First-principles data

[PBE] NiZnSe₂ (space group R3̄m), -1.6% equibiaxial strain in (0001): unit-cell parameter a = 3.573 Å, lattice parameter c = 18.58 Å, volumetric mass density = 6.840 g cm⁻³, mean distance to the closest neighbouring atom = 2.529 Å, shortest Zn–neighbor distance in the first coordination shell = 2.692 Å, distance from Zn to its farthest first-shell neighbor = 2.692 Å
[rev-vdW-DF2] SnPbSSe (space group Pm), uniaxially strained by -0.75% along [010]: unit-cell parameter a = 4.386 Å, lattice parameter b = 4.168 Å, lattice parameter c = 11.73 Å, volumetric mass density = 6.769 g cm⁻³, mean distance to the closest neighbouring atom = 2.736 Å, shortest Sn–neighbor distance in the first coordination shell = 2.590 Å
[PBEsol] HfGeSi₄N₈ (space group I4̄), uniaxially strained by +1% along [001]: unit-cell parameter a = 6.716 Å, lattice parameter c = 6.665 Å, volumetric mass density = 5.253 g cm⁻³, mean distance to the closest neighbouring atom = 1.768 Å, shortest Hf–neighbor distance in the first coordination shell = 1.997 Å, distance from Hf to its farthest first-shell neighbor = 1.997 Å
[PBE] YScIn₂N₄ (space group Pmm2), uniaxially strained by -0.8% along [100]: unit-cell parameter a = 3.324 Å, lattice parameter b = 4.758 Å, lattice parameter c = 6.580 Å, volumetric mass density = 6.694 g cm⁻³, mean distance to the closest neighbouring atom = 2.308 Å, shortest Sc–neighbor distance in the first coordination shell = 2.266 Å
[PBEsol] GaAlNP (space group Cm), -1% equibiaxial strain in (010): unit-cell parameter a = 12.67 Å, lattice parameter b = 3.510 Å, lattice parameter c = 5.979 Å, volumetric mass density = 3.985 g cm⁻³, mean distance to the closest neighbouring atom = 2.045 Å, shortest Ga–neighbor distance in the first coordination shell = 1.973 Å
[PBE] Sm₄Cr₅Fe₃ (space group P6₃/mmc): unit-cell parameter a = 5.513 Å, lattice parameter c = 16.06 Å
[PBEsol] CuZn₂As₂O₈ (space group P1̄), +2.25% equibiaxial strain in (010): unit-cell parameter a = 5.213 Å, lattice parameter b = 5.252 Å, lattice parameter c = 6.889 Å, volumetric mass density = 4.874 g cm⁻³, mean distance to the closest neighbouring atom = 1.769 Å, shortest Cu–neighbor distance in the first coordination shell = 1.911 Å; vs experimental value: unstrained CuZn2As2O8 (stranskiite, P-1): density = 5.1 g/cm³ (single crystal, from X-ray cell)
[PBE] Cu2NiO4 (space group Imma), -0.5% biaxial strain in the (001) plane: unit-cell parameter a = 5.633 Å, lattice parameter b = 5.697 Å, lattice parameter c = 8.847 Å, volumetric mass density = 5.845 g cm⁻³, mean distance to the closest neighbouring atom = 1.928 Å, shortest O–neighbor distance in the first coordination shell = 1.914 Å
[PBEsol] InGaAlN3 (space group Cmc21), at 10 GPa: unit-cell parameter a = 3.198 Å, lattice parameter b = 16.79 Å, lattice parameter c = 5.216 Å, volumetric mass density = 6.011 g cm⁻³, mean distance to the closest neighbouring atom = 1.904 Å, shortest Al–neighbor distance in the first coordination shell = 1.848 Å
[r2SCAN] TiCu (space group P6̄m2), at p = 3 GPa: unit-cell parameter a = 2.666 Å, lattice parameter c = 4.502 Å, volumetric mass density = 6.679 g cm⁻³, mean distance to the closest neighbouring atom = 2.666 Å, shortest Ti–neighbor distance in the first coordination shell = 2.666 Å, distance from Ti to its farthest first-shell neighbor = 2.727 Å; vs experimental value: TiCu (amorphous) at ambient pressure: density = 6.25 g/cm³
[r2SCAN] 1:2 ordered perovskite Ba₃MgNb₂O₉, uniaxially strained by -3.6% along [0001]: unit-cell parameter a = 5.829 Å, lattice parameter c = 6.840 Å, volumetric mass density = 6.321 g cm⁻³, mean distance to the closest neighbouring atom = 2.146 Å, shortest Nb–neighbor distance in the first coordination shell = 1.919 Å, distance from Nb to its farthest first-shell neighbor = 2.086 Å; vs experimental value: unstrained Ba3MgNb2O9 (P-3m1): a = 5.8, c = 7.09 Å (powder X-ray diffraction); unstrained Ba3MgNb2O9 (perovskite, P-3m1): density = 6.211 g/cm³ (theoretical density from lattice constants)
[PBE] Cd2F3Cl (space group R3m), at 2 GPa: unit-cell parameter a = 3.817 Å, lattice parameter c = 23.04 Å, volumetric mass density = 5.436 g cm⁻³, mean distance to the closest neighbouring atom = 2.375 Å, avg. 1NN shell distance (Cd site) = 2.351 Å